Calculated properties

formula & symmetry & system & theory & remark & result & experiment \\
\hline
Sb$_{3}$Al$_{3}$PAs$_{5}$ & #156 & - & LDA & - & crystal density 4.489 g/cm^3; average nearest-neighbor distance 2.512 Å; lattice parameter a 3.939 Å; c 23.45 Å; average Sb-site bond length (4 nearest neighbors) 2.813 Å & - \\
MgMnTe2 & P-4m2 & - & r2SCANh & - & calculated E$_{gap}$ 3.33 eV & - \\
zinc-blende CuCl & F-43m & -2% uniaxial strain along [001] & GFN1-xTB (tight binding) & without LO-TO splitting & highest phonon wavenumber at q = 0 (without LO–TO splitting) 220 cm-1 & unstrained CuCl (F-43m): highest zone-centre phonon = 173 cm⁻¹ (single crystal, 80 K, Raman) \\
IrPdSi2 & Pmn21 & - & MACE-MPA-0 (machine-learned potential) & - & bulk elastic modulus 177 GPa & - \\